Simulation summary

| Formula | Space group | System | Method | Remark | Result | experiment |
|---|---|---|---|---|---|---|
| FeSi-type OsSi | P213 | - | DFT-PBE | - | crystal density 13.22 g/cc; mean NN distance 2.391 Å; unit cell dimension a 4.787 Å; average of the 13 shortest interatomic distances from the Os site 2.740 Å | density 13.704 g/cm³ (X-ray), a = 4.729 Å (cubic) |
| Pt₄GeSi₃ | Pmn2₁ | - | SevenNet-l3i5 (machine-learned potential) | - | V/N 16 A^3/atom | - |
| LiCrSi₂O₆ | C2/c | spin-polarized, FM | DFT-PBE | - | largest atomic spin magnetic moment 2.352 μB | LiCrSi2O6 (monoclinic pyroxene, low-temperature, P21/c): ordered moment 2.06 μB (powder, for Cr, neutron diffraction) |
| MoSeTe | P63mc | - | PBE+D3(BJ) | without LO-TO splitting | highest phonon wavenumber at q = 0 (without LO–TO splitting) 321 cm-1 | - |
| Zr₂PdNi | P4/mmm | - | DFT-PBEsol | - | V/N 17 A^3/atom | - |
| TaW₃Ag | Cm | under an applied pressure of 7.5 GPa | LDA (VWN) | - | mean density of states in a window of roughly ±0.2 eV centred on EF 0.622 states/eV per atom | - |
| perovskite potassium magnesium fluoride | - | uniaxially strained by +1.5% along [110] | DFT-PBEsol | - | lowest Γ-point phonon frequency excluding acoustic modes (imaginary reported as negative) 136.8 cm-1; one-third of the trace of the high-frequency dielectric tensor 2.094; directionally averaged long-wavelength refractive index 1.447 | unstrained KMgF3 (Pm-3m): refractive index 1.404 (at 632.8 nm); unstrained KMgF3 (cubic perovskite, Pm-3m): electronic permittivity 2.04 |
| Pb3Cl5Br | Cmc21 | at 4.5 GPa | BLYP | - | computed energy gap 2.8 eV | - |
| LiHTe | Pmc2₁ | - | DFT-PBE | - | ΔEf -0.4 eV/atom | - |
| SiSn | Pm-3m | - | WC | - | mean density of states in a window of roughly ±0.2 eV centred on EF 0.541 states/eV per atom; mean magnitude of the group velocity on the Fermi surface 13.58 10⁵ m/s | - |
| low quartz (silica) | - | - | DFT-PBE | - | electron effective mass m* 0.57 m0 | SiO2 (amorphous): electron mass 0.5 m_e (film, tunnelling effective mass, thermally grown thin oxide, Fowler-Nordheim tunnelling) |
| Mo₂ReS₅Se | - | atomically thin sheet, biaxial in-plane strain ε = +1.6% | DFT-PBE | doubtful | vacuum work function 4.1 eV | - |